DFT results

Compound & Symmetry & System & Functional & Remark & Mean atomic volume [Å³ per atom] & lab value \\
\hline
ordered TaMoSe$_{3.5}$Te$_{0.5}$ & P3m1 & - & PBE+D3(BJ) & - & 21.1 & - \\
Zn$_{2}$AuPd$_{4}$Hf & R$\bar{3}$m & - & PBE & - & 16.1 & - \\
Ge & P63/mmc & - & PBEsol & - & 18.5 & Ge (Fd-3m): volume = 22.64 Å³/atom (298 K, diffraction) \\
SiGe & Cm & -0.8% biaxial strain in the (010) plane & MACE-MPA-0 (machine-learned potential) & - & 21.5 & - \\
NiCoSi$_{4}$ & R$\bar{3}$m & - & PBEsol & - & 12.6 & - \\
Mo3ReS8 & Pmm2 & - & GFN1-xTB (tight binding) & doubtful: it relaxed to a cell whose proportions differ from the given one's by over 8% & 17.7 & - \\
InGaSb2 & Cm & R3m order & MACE-MPA-0 (machine-learned potential) & - & 33.0 & - \\
WC-type molybdenum mononitride & P$\bar{6}$m2 & - & LDA & - & 9.8 & MoN (P63mc): volume = 10.01 Å³/atom (diffraction) \\
CrTa$_{3}$C$_{2}$ & P6$_{3}$/mmc & - & PBE & - & 12.7 & - \\
HfTaSr$_{2}$O$_{6}$ & P4/mmm & at p = 5 GPa & r2SCAN & - & 13.2 & - \\
PdCaO$_{2}$ & P4/mmm & - & PBEsol & - & 12.5 & - \\
Cd$_{6}$Se$_{5}$Te & Cm & +0.75% equibiaxial strain in (010) & r2SCAN & - & 30.1 & - \\
CaCl2 & Fm-3m & +3% biaxial strain in the (001) plane & AM05 & - & 26.1 & unstrained CaCl2 (Pnnm): volume = 28.09 Å³/atom (diffraction) \\
TiWO5 & Amm2 & - & BLYP & - & 13.7 & - \\
GaInO$_{3}$ & R3c & -1.6% equibiaxial strain in (11$\bar{2}$0) & PET-MAD-S 1.6 (machine-learned potential) & - & 10.8 & unstrained GaInO3 (P63/mmc): volume = 11.42 Å³/atom (diffraction) \\
Cd$_{3}$Pd & Pm$\bar{3}$m & - & PBE & - & 19.3 & - \\
low quartz (silica) & - & - & PBE & - & 13.4 & volume = 12.62 Å³/atom (diffraction) \\
Sn$_{3}$VS$_{7}$Se & P3m1 & - & rev-vdW-DF2 & - & 22.2 & - \\
ordered InP$_{0.75}$Sb$_{0.25}$ & Amm2 & - & PET-OMAD-S (machine-learned potential) & - & 27.5 & - \\
NbVO$_{4}$ & Cmmm & +1% equibiaxial strain in (001) & r2SCAN & - & 11.2 & - \\
CuNi & P$\bar{3}$m1 & - & EAM (force field) & - & 11.5 & - \\
SnZnO$_{2}$ & I4mm & - & r2SCAN+D3(BJ) & - & 15.7 & - \\
GaAl3N4 & P-43m & +2% biaxial strain in the (001) plane & r2SCAN & - & 10.8 & - \\
Hg$_{3}$S$_{2}$Te & C2 & +3.6% equibiaxial strain in (100) & PBE+D3 & - & 27.9 & - \\
ordered Nb$_{0.5}$Ta$_{0.5}$B & P4/mmm & - & PET-MAD-S 1.6 (machine-learned potential) & - & 12.3 & - \\
CdTl$_{2}$GeTe$_{4}$ & I$\bar{4}$2m & uniaxial strain ε = +1% along [001] & PET-MAD-S 1.6 (machine-learned potential) & - & 33.0 & unstrained CdTl2GeTe4 (I-42m): volume = 31.08 Å³/atom (175 K, diffraction) \\
alpha-MoSi2 & I4/mmm & - & PBE & - & 13.6 & volume = 13.42 Å³/atom (diffraction) \\
FeMnCaP$_{2}$ & I$\bar{4}$m2 & +2% equibiaxial strain in (001) & PET-OMat-S (machine-learned potential) & - & 15.1 & - \\
CuPdCo & P$\bar{3}$m1 & -0.75% equibiaxial strain in (0001) & EAM (force field) & - & 12.7 & - \\
ordered Sc$_{0.8}$Al$_{0.2}$N & C2/m & +3% equibiaxial strain in (010) & PET-OMAD-S (machine-learned potential) & - & 11.1 & - \\
Pd$_{5}$Ca & P6/mmm & - & PBEsol & - & 17.5 & volume = 16.15 Å³/atom (diffraction) \\
cubic thorium dioxide & - & +1% equibiaxial strain in (001) & r2SCAN & - & 14.9 & unstrained ThO2 (Fm-3m): volume = 14.57 Å³/atom (diffraction) \\